Computed values

| Crystal | Space group | System | Functional | Volume [Å³/atom] | lab value |
|---|---|---|---|---|---|
| Al2GaInN4 | I-4 | at p = 2.5 GPa | DFT-PBEsol | 11.6 | - |
| LiBiNb2O6 | P4/mmm | - | PET-OMAD-S (machine-learned potential) | 12.7 | - |
| TiCu | P-6m2 | -0.8% biaxial strain in the (0001) plane | MACE-MPA-0 (machine-learned potential) | 14.4 | unstrained TiCu (P4/mmm): volume = 14.08 Å³/atom (diffraction) |
| Ir4MgO8 | R3m | - | MACE-MPA-0 (machine-learned potential) | 12.7 | - |
| PbSnSr2O6 | Pmm2 | - | DFT (LDA) | 14.3 | - |
| PdPtTe4 | C2/m | +1.6% biaxial strain parallel to (001) | PET-MAD-S 1.6 (machine-learned potential) | 26.3 | - |
| BiCuSbCl | P3m1 | at p = 2 GPa | DFT (LDA) | 26.9 | - |
| TiGeSi | P2 | at p = 12 GPa | r²SCAN+rVV10 | 13.8 | - |
| klockmannite CuSe | P63/mmc | +2% biaxial strain in the (0001) plane | DFT-PBEsol | 20.1 | unstrained CuSe (P63/mmc): volume = 19.31 Å³/atom (diffraction) |
| AlGa2P3 | I-4m2 | - | GFN1-xTB (tight binding) | 22.1 | - |
| SnZrSr2O6 | P4/mmm | at p = 2.5 GPa | DFT-PBEsol | 13.6 | - |
| MgCdSSe | P3m1 | +0.5% biaxial strain parallel to (11-20) | DFT-PBEsol | 25.6 | - |
| Li5SbO5 | C2/m | - | PET-OMat-S (machine-learned potential) | 10.0 | volume = 9.64 Å³/atom (diffraction) |
| WGeSi | Cm | +0.8% uniaxial deformation along [001] | DFT-PBEsol | 14.2 | - |
| BaAl2PbO6 | P4/mmm | - | DFT-r2SCAN | 11.2 | - |
| CdZn5STe5 | P3m1 | - | DFT-r2SCAN | 28.1 | - |
| NiCoIrSi6 | I4mm | - | DFT-PBE | 14.0 | - |
| Zn4Se2TeS | Fmm2 | - | DFT-PBEsol | 22.8 | - |
| Pb2SSe | P4/mmm | -1.2% biaxial strain parallel to (001) | PET-MAD-S 1.6 (machine-learned potential) | 27.6 | - |
| TiZr2O6 | Immm | at 6 GPa | DFT-PBE | 10.3 | - |
| CuAlSSe | R3m | - | PET-MAD-S 1.6 (machine-learned potential) | 20.1 | - |
| B2 RuAl | Pm-3m | - | DFT-PBEsol | 13.2 | volume = 13.39 Å³/atom (diffraction) |
| NbInBa4O8 | C2/m | - | DFT-PBE | 17.0 | - |
| Sn2Si5Ge | P3m1 | +1% uniaxial deformation along [11-20] | DFT-r2SCAN | 24.0 | - |